Computed values

Na$_{2}$MgGeTe$_{4}$ (space group I-42m, No. 121)
functional: HISS
mean electron mass: 0.30 m_e

Rb$_{2}$TiF$_{4}$Cl$_{2}$ (space group C2/m, No. 12)
functional: HSE
remark: doubtful
hole mass (harmonic mean over directions): 5.433 m_e

RbMgSbBr$_{6}$ (space group P312, No. 149)
functional: PET-OMat-S (machine-learned potential)
energy of formation: -1.33 eV/atom

TiTaMo$_{2}$O$_{6}$ (space group R3, No. 146), with the lattice vectors of TiVMo$_{2}$O$_{6}$
functional: GGA-PBEsol
remark: doubtful: it relaxed to a cell whose proportions differ from the given one's by over 8%
lowest optical phonon at the zone centre (negative if imaginary): 66.08 cm⁻¹

AgSc2In (space group Pmmm)
functional: MACE-MPA-0 (machine-learned potential)
shear modulus (Hill average): 33.43 GPa
Young's modulus (Hill average): 85.57 GPa
Poisson's ratio (Hill average): 0.280
longitudinal speed of sound in a polycrystal: 4.253 km/s
transverse speed of sound in a polycrystal: 2.352 km/s
elastic Debye temperature: 280.7 K

Pd$_{3}$Se$_{2}$ (space group R32, No. 155), under 10 GPa
functional: HSE
density of states within about 0.2 eV of the Fermi level: 0.270 states/eV per atom

Ti$_{2}$AlN (space group R3m, No. 160)
functional: HSE
density of states within about 0.2 eV of the Fermi level: 0.331 states/eV per atom
mean Fermi velocity: 4.852 10⁵ m/s

TiWB (space group Cmcm)
functional: PET-MAD-S 1.6 (machine-learned potential)
bulk modulus: 203 GPa

InGaSbAs (space group Pm)
functional: GGA-PBEsol
volume: 28.4 Å³/atom

Zr$_{4}$AuZn$_{3}$ (space group P4/mmm, No. 123)
functional: BLYP
density of states within about 0.2 eV of the Fermi level: 0.651 states/eV per atom

Ir3Sn2Pb (space group R32)
functional: PET-OMAD-S (machine-learned potential)
shear modulus (Hill average): 45.06 GPa
Young's modulus (Hill average): 123.2 GPa
highest zone-centre vibration of the computed cell: 193.0 cm⁻¹
energy of mixing from IrSn and IrPb in the P63/mmc structure: 5.549 meV/atom
Poisson's ratio (Hill average): 0.367
longitudinal speed of sound in a polycrystal: 3.859 km/s

NaMgBO3 (space group P-1)
functional: SevenNet-0 (machine-learned potential)
lowest optical phonon at the zone centre (negative if imaginary): 117.7 cm⁻¹

beta-cristobalite SiO2 (space group I-42d), -1% uniaxial strain along [110]
functional: PET-MAD-S 1.6+D3(BJ) (machine-learned potential)
volume: 14.5 Å³/atom
measured: unstrained SiO2 (P3121): volume = 12.58 Å³/atom (diffraction)

MgZn4Se2Te3 (space group R3m), +2% uniaxial strain along [1-100]
functional: HSE
lattice constant a: 4.312 Å
lattice constant c: 52.32 Å
density: 4.955 g/cm³
mean distance to the nearest neighbour: 2.573 Å
shortest distance from Mg to its first shell of neighbours: 2.716 Å
longest distance from Mg to its first shell of neighbours: 2.794 Å

ZnLaPt (space group P4/nmm, No. 129)
functional: rVV10
calculated band gap: 0.00 eV

Ta3Nb3Mo2WMn3 (space group Imm2)
functional: GGA-PBEsol
calculated band gap: 0.00 eV